Computed values

compound & space group & case & observed & theory & remark & result \\
\hline
Hf2Fe2Ir2TlGa & P-4m2 & - & - & PET-OMat-S (machine-learned potential) & - & shear modulus (Hill average) 71.80 GPa; Young's modulus (Hill average) 189.2 GPa; elastic constant C11 275.4 GPa; elastic constant C12 102.5 GPa; elastic constant C13 142.5 GPa; elastic constant C33 227.7 GPa \\
Ti₃Si₄Ge₂ & C2 & - & - & PET-OMAD-S (machine-learned potential) & - & shear modulus (Hill average) 88.43 GPa; Young's modulus (Hill average) 216.7 GPa; Poisson's ratio (Hill average) 0.225; longitudinal speed of sound in a polycrystal 6.950 km/s; transverse speed of sound in a polycrystal 4.139 km/s; elastic Debye temperature 561.5 K \\
In2Ga2PAs3 & F-43m & - & - & r2SCAN & - & shear modulus (Hill average) 37.58 GPa; Young's modulus (Hill average) 94.86 GPa; elastic constant C11 101.0 GPa; elastic constant C12 49.15 GPa; elastic constant C44 48.20 GPa \\
Ni₇Pd₂ & P-62m & - & - & PET-OMat-S (machine-learned potential) & - & shear modulus (Hill average) 30.57 GPa; Young's modulus (Hill average) 86.86 GPa; elastic constant C11 250.6 GPa; elastic constant C12 193.8 GPa; elastic constant C13 109.7 GPa; elastic constant C33 317.3 GPa \\
LiSeO2F & P21/m & - & - & SevenNet-0 (machine-learned potential) & doubtful: it relaxed to a cell whose proportions differ from the given one's by over 8% & shear modulus (Hill average) 5.09 GPa; Young's modulus (Hill average) 12.96 GPa; Poisson's ratio (Hill average) 0.273; longitudinal speed of sound in a polycrystal 2.338 km/s; transverse speed of sound in a polycrystal 1.307 km/s; elastic Debye temperature 174.7 K \\
VFe₂ & I4/mmm & - & - & SevenNet-0 (machine-learned potential) & - & shear modulus (Hill average) 48.66 GPa; Young's modulus (Hill average) 135.5 GPa; elastic constant C11 218.7 GPa; elastic constant C12 186.3 GPa; elastic constant C13 209.4 GPa; elastic constant C33 291.4 GPa \\
Ba2ZnMoO6 & Fm-3m & - & - & PBEsol & doubtful & shear modulus (Hill average) 63.24 GPa; Young's modulus (Hill average) 165.2 GPa; elastic constant C11 198.8 GPa; elastic constant C12 113.6 GPa; Poisson's ratio (Hill average) 0.306; longitudinal speed of sound in a polycrystal 5.796 km/s \\
Mg₃Gd₂Co₂ & C2/m & - & - & MACE-MPA-0 (machine-learned potential) & - & shear modulus (Hill average) 22.03 GPa; Young's modulus (Hill average) 57.95 GPa; Poisson's ratio (Hill average) 0.315; longitudinal speed of sound in a polycrystal 3.797 km/s; transverse speed of sound in a polycrystal 1.972 km/s; elastic Debye temperature 237.6 K \\
Pb2SnHgTe4 & P2/m & - & - & MACE-MPA-0 (machine-learned potential) & - & shear modulus (Hill average) 11.35 GPa; Young's modulus (Hill average) 30.94 GPa; Poisson's ratio (Hill average) 0.363; longitudinal speed of sound in a polycrystal 2.598 km/s; transverse speed of sound in a polycrystal 1.205 km/s; elastic Debye temperature 125.9 K \\
MgTi₂B₆ & P6/mmm & - & - & PET-OMat-S (machine-learned potential) & - & shear modulus (Hill average) 215.5 GPa; Young's modulus (Hill average) 486.4 GPa; elastic constant C11 576.5 GPa; elastic constant C12 63.30 GPa; elastic constant C13 73.04 GPa; elastic constant C33 412.6 GPa \\
Lu2Pd3ZnSi4 & P-4m2 & - & - & HSE06 & - & shear modulus (Hill average) 43.77 GPa; Young's modulus (Hill average) 118.4 GPa; elastic constant C11 189.3 GPa; elastic constant C12 79.85 GPa; elastic constant C13 125.2 GPa; elastic constant C33 170.5 GPa \\
In₂Al₄P₃Bi₃ & P3m1 & - & - & PET-OMAD-S (machine-learned potential) & - & shear modulus (Hill average) 18.49 GPa; Young's modulus (Hill average) 49.67 GPa; elastic constant C11 76.58 GPa; elastic constant C12 39.88 GPa; elastic constant C13 37.08 GPa; elastic constant C33 95.70 GPa \\
tetragonal TlInTe₂ & I4/mcm & - & - & PET-OMAD-S (machine-learned potential) & - & shear modulus (Hill average) 12.92 GPa; Young's modulus (Hill average) 32.80 GPa; elastic constant C11 34.24 GPa; elastic constant C12 16.08 GPa; elastic constant C13 15.60 GPa; elastic constant C33 54.28 GPa \\
AlGa₃Se₄Te₂ & Cm & - & - & PET-OMAD-S+D3(BJ) (machine-learned potential) & - & shear modulus (Hill average) 23.18 GPa; Young's modulus (Hill average) 57.33 GPa; Poisson's ratio (Hill average) 0.237; longitudinal speed of sound in a polycrystal 3.550 km/s; transverse speed of sound in a polycrystal 2.085 km/s; elastic Debye temperature 234.9 K \\
Mn5Al6 & Immm & - & - & MACE-MPA-0 (machine-learned potential) & - & shear modulus (Hill average) 52.59 GPa; Young's modulus (Hill average) 134.7 GPa; Poisson's ratio (Hill average) 0.281; longitudinal speed of sound in a polycrystal 6.059 km/s; transverse speed of sound in a polycrystal 3.344 km/s; elastic Debye temperature 460.2 K \\
CrRhNi₆ & P4/mmm & - & - & PET-OMat-S (machine-learned potential) & - & shear modulus (Hill average) 86.28 GPa; Young's modulus (Hill average) 225.4 GPa; highest zone-centre vibration of the computed cell 274.9 cm⁻¹; Poisson's ratio (Hill average) 0.306; longitudinal speed of sound in a polycrystal 5.770 km/s; transverse speed of sound in a polycrystal 3.050 km/s \\
TaCo₄Si₅ & P4/mmm & constrained to the TaCo₄Al₅ lattice & - & PET-OMat-S (machine-learned potential) & - & shear modulus (Hill average) 24.10 GPa; Young's modulus (Hill average) 68.37 GPa; elastic constant C11 180.0 GPa; elastic constant C12 115.4 GPa; elastic constant C13 130.0 GPa; elastic constant C33 148.9 GPa \\
KVSe₂ & P6₃/mmc & constrained to the KNbSe₂ lattice & - & SG4 & - & shear modulus (Hill average) 33.41 GPa; Young's modulus (Hill average) 80.25 GPa; elastic constant C11 90.78 GPa; elastic constant C12 27.48 GPa; elastic constant C13 14.79 GPa \\
Ti₂N₂Se & P-3m1 & - & - & MACE-MPA-0 (machine-learned potential) & - & shear modulus (Hill average) 49.81 GPa; Young's modulus (Hill average) 133.3 GPa; elastic constant C11 202.9 GPa; elastic constant C12 113.5 GPa; elastic constant C13 89.52 GPa; elastic constant C33 244.7 GPa \\
Sc2MnCuSn4 & Amm2 & - & - & SevenNet-l3i5 (machine-learned potential) & - & shear modulus (Hill average) 10.45 GPa; Young's modulus (Hill average) 29.67 GPa; Poisson's ratio (Hill average) 0.419; longitudinal speed of sound in a polycrystal 3.332 km/s; transverse speed of sound in a polycrystal 1.243 km/s; elastic Debye temperature 152.3 K \\
VCrPt₁₄ & Imm2 & - & - & SevenNet-0 (machine-learned potential) & - & shear modulus (Hill average) 46.59 GPa; Young's modulus (Hill average) 131.6 GPa; Poisson's ratio (Hill average) 0.412; longitudinal speed of sound in a polycrystal 4.031 km/s; transverse speed of sound in a polycrystal 1.558 km/s; elastic Debye temperature 211.8 K \\
Be4CdSe5 & P3m1 & - & - & GFN1-xTB (tight binding) & - & shear modulus (Hill average) 41.29 GPa; Young's modulus (Hill average) 104.2 GPa; elastic constant C11 137.0 GPa; elastic constant C12 42.04 GPa; elastic constant C13 33.87 GPa; elastic constant C33 161.9 GPa \\
W₂Ru₅Ir & Amm2 & - & - & MACE-MPA-0 (machine-learned potential) & - & shear modulus (Hill average) 184.0 GPa; Young's modulus (Hill average) 473.6 GPa; Poisson's ratio (Hill average) 0.287; longitudinal speed of sound in a polycrystal 6.363 km/s; transverse speed of sound in a polycrystal 3.480 km/s; elastic Debye temperature 473.2 K \\
BaGe₅ & P6/mmm & - & - & MACE-MPA-0 (machine-learned potential) & - & shear modulus (Hill average) 20.66 GPa; Young's modulus (Hill average) 54.11 GPa; elastic constant C11 77.87 GPa; elastic constant C12 53.91 GPa; elastic constant C13 22.10 GPa; elastic constant C33 78.77 GPa \\
CaLaPd₂Si₄ & Amm2 & - & - & PET-OMat-S (machine-learned potential) & - & shear modulus (Hill average) 38.27 GPa; Young's modulus (Hill average) 101.0 GPa; Poisson's ratio (Hill average) 0.320; longitudinal speed of sound in a polycrystal 5.179 km/s; transverse speed of sound in a polycrystal 2.665 km/s; elastic Debye temperature 330.5 K \\
CeReIn₅ & P4/mmm & - & - & MACE-MPA-0 (machine-learned potential) & - & shear modulus (Hill average) 42.90 GPa; Young's modulus (Hill average) 107.3 GPa; elastic constant C11 133.2 GPa; elastic constant C12 25.40 GPa; elastic constant C13 54.80 GPa; elastic constant C33 109.6 GPa \\
In2BP2As & I-4m2 & - & - & r2SCAN & - & shear modulus (Hill average) 38.95 GPa; Young's modulus (Hill average) 100.7 GPa; elastic constant C11 134.6 GPa; elastic constant C12 37.55 GPa; elastic constant C13 60.53 GPa \\
Hf6Ga2C & P4/mmm & on the lattice of Ti6Ga2C & - & PET-OMat-S (machine-learned potential) & - & shear modulus (Hill average) 110.2 GPa; Young's modulus (Hill average) 290.0 GPa; elastic constant C11 445.2 GPa; elastic constant C12 183.2 GPa; elastic constant C13 196.2 GPa; elastic constant C33 337.9 GPa \\
Cd₃ZnS₂Te₂ & R3m & - & - & MACE-MPA-0 (machine-learned potential) & - & shear modulus (Hill average) 15.56 GPa; Young's modulus (Hill average) 41.68 GPa; elastic constant C11 67.60 GPa; elastic constant C12 31.21 GPa; elastic constant C13 28.53 GPa; elastic constant C33 77.81 GPa \\
AgSbTe₂ & R-3m & - & AgSbTe2 (alloy, Fm-3m): longitudinal speed of sound = 2.758 km/s (97% dense, ultrasonic pulse-echo), transverse speed of sound = 1.629 km/s (97% dense, ultrasonic pulse-echo) & PET-MAD-S 1.6 (machine-learned potential) & - & shear modulus (Hill average) 18.57 GPa; Young's modulus (Hill average) 49.23 GPa; energy relative to the Cmmm structure -87.33 meV/atom; Poisson's ratio (Hill average) 0.326; longitudinal speed of sound in a polycrystal 3.191 km/s; transverse speed of sound in a polycrystal 1.622 km/s \\
CaLa₅S₈ & I-4 & - & - & PET-OMat-S (machine-learned potential) & - & shear modulus (Hill average) 31.65 GPa; Young's modulus (Hill average) 82.06 GPa; elastic constant C11 124.4 GPa; elastic constant C12 35.23 GPa; elastic constant C13 41.53 GPa; elastic constant C33 119.0 GPa \\
MgZrPdIn & F-43m & - & - & PET-OMat-S (machine-learned potential) & - & shear modulus (Hill average) 28.22 GPa; Young's modulus (Hill average) 76.83 GPa; elastic constant C11 109.2 GPa; elastic constant C12 84.02 GPa; elastic constant C44 48.05 GPa; Poisson's ratio (Hill average) 0.361 \\